Simulation summary

Crystal  Symmetry  System  Theory  Remark  Result  experiment
WMo3SSe7  P3m1  -  PET-OMAD-S+D3(BJ) (machine-learned potential)  without LO-TO splitting  maximum zone-center phonon frequency (no LO-TO splitting) 429 cm⁻¹  -
wolframite-type gallium tantalate  -  +1% uniaxial strain along [100]  DFT (PBEsol)  -  min. optical phonon freq. at Γ (imag. as negative) 113.1 cm⁻¹; orientationally averaged electronic relative permittivity ε_r,∞ 5.081; zero-frequency electronic refractive index (directional average) 2.254  -
NiCoRuW  Pmmm  +3% biaxial strain in the (001) plane, other dimensions held  hybrid DFT (HSE06)  -  theoretical band gap 0.00 eV  -
Fe7Mn  Fm-3m  on the lattice of MnNi7  DFT-LDA  -  magnetic moment 0.00 Bohr magnetons per atom  -
GaIn5P6  P-4m2  -  DFT-LDA  -  theoretical band gap 0.59 eV  -
HfMg2O4  Fd-3m  at 8 GPa  DFT (PBEsol)  -  average volume per atom 10.8 Å^3/atom  -
Ta2Si  I4/mcm  -1.5% biaxial strain in the (001) plane  DFT (PBEsol)  without LO-TO splitting  maximum zone-center phonon frequency (no LO-TO splitting) 436 cm⁻¹  -
CaCdF4  I41/amd  -  DFT (r2SCAN)  -  static relative permittivity 7.6  -
CuRu2Ta  I-4m2  on the lattice of TaRu2Pt  DFT (PBEsol)  -  unscreened plasma frequency along c 3.249 eV; ⟨ρλ⟩ (orientational average) 8.736 10⁻¹⁶ Ω m²; resistivity–mean free path product in the basal plane 7.682 10⁻¹⁶ Ω m²; product of resistivity and electron mean free path along the c direction 12.04 10⁻¹⁶ Ω m²  -
Ru3Ir  Imm2  -  DFT (r2SCAN)  -  theoretical band gap 0.00 eV  -
Pd2CdZn6  P-62m  -  vdW-DF3-opt2  -  formation energy per atom -0.19 eV atom⁻¹  -
In2NaI3  Immm  -  BLYP  without LO-TO splitting  maximum zone-center phonon frequency (no LO-TO splitting) 98 cm⁻¹  -
Ra2AuInO4  P4/mmm  +0.75% biaxial strain in the (110) plane  DFT (PBEsol)  -  average volume per atom 18.9 Å^3/atom  -
Sc2AuIn  P4/mmm  at 2 GPa  DFT (r2SCAN)  -  length of lattice vector a 3.343 angstrom; length of lattice vector c 7.325 angstrom; density 8.150 g/cm³; average nearest-neighbor distance ⟨d_NN⟩ 2.950 angstrom; shortest center-to-vertex distance in the Sc coordination polyhedron 2.908 angstrom; d_max from Sc to its first coordination shell 3.387 angstrom  -
Al2CuAuTe4  I-42m  -  PET-OMAD-S+D3(BJ) (machine-learned potential)  -  Hill shear modulus 13.57 GPa; Hill Young's modulus E_H 37.92 GPa; elastic modulus C11 73.37 GPa; elastic modulus C12 56.64 GPa; elastic modulus C13 54.63 GPa; elastic modulus C33 78.01 GPa  -
SrCuP  F-43m  -  evGW0@r2SCAN  -  theoretical band gap 0.66 eV  -
cubic cadmium fluoride  -  -2.25% uniaxial strain along [111], other dimensions held  DFT (r2SCAN)  -  theoretical smallest direct gap 4.232 eV  unstrained CdF2 (Fm-3m): smallest direct gap = 8.4 eV
CsPN2  Fd-3m  -  DFT (PBEsol)  -  density 5.816 g/cm³; average nearest-neighbor distance ⟨d_NN⟩ 2.021 angstrom; length of lattice vector a 7.596 angstrom; average of the 20 shortest interatomic distances from the Cs site 3.205 angstrom  -
Zr6C2N  P-31m  -  MACE-MPA-0 (machine-learned potential)  -  Hill shear modulus 65.11 GPa; Hill Young's modulus E_H 166.8 GPa; elastic modulus C11 261.9 GPa; elastic modulus C12 66.79 GPa; elastic modulus C13 69.99 GPa; elastic modulus C33 207.7 GPa  -
Al5As4Sb  I-4  -0.8% uniaxial strain along [001]  DFT (PBEsol)  -  min. optical phonon freq. at Γ (imag. as negative) 94.04 cm⁻¹; lattice thermal conductivity (κ_xx + κ_yy + κ_zz)/3 at 300 K 35.99 W m-1 K-1; lattice thermal conductivity perpendicular to the c axis at 300 K 36.66 W m-1 K-1; c-axis κ_lat at 300 K 34.67 W m-1 K-1; lattice thermal conductivity (κ_xx + κ_yy + κ_zz)/3 at 300 K with one isotope per element 36.31 W m-1 K-1  -
PbInScI6  P312  -  PET-OMat-S (machine-learned potential)  -  elastic modulus C44 4.64 GPa; ν_VRH 0.324; polycrystalline longitudinal sound velocity 1.934 km s⁻¹; polycrystalline shear wave velocity 0.986 km s⁻¹; elastic-constant Debye temperature T_D 91.86 K  -
ordered K0.5Na2.5H2F  Cm  -  DFT (PBEsol)  -  Hill shear modulus 19.36 GPa; Hill Young's modulus E_H 46.95 GPa; maximum phonon frequency at Γ (simulation cell) 912.5 cm⁻¹; formation energy referenced to the P-3m1 phases of K3H2F and Na3H2F 20.66 meV per atom; ν_VRH 0.213; polycrystalline longitudinal sound velocity 5.318 km s⁻¹  -
CrFe2Pd2  I4/mmm  at 1.5 GPa  DFT (r2SCAN)  doubtful  volume change -1.036 %  -
Heusler InPd2Sc  Fm-3m  -  HISS  without LO-TO splitting  maximum zone-center phonon frequency (no LO-TO splitting) 214 cm⁻¹  -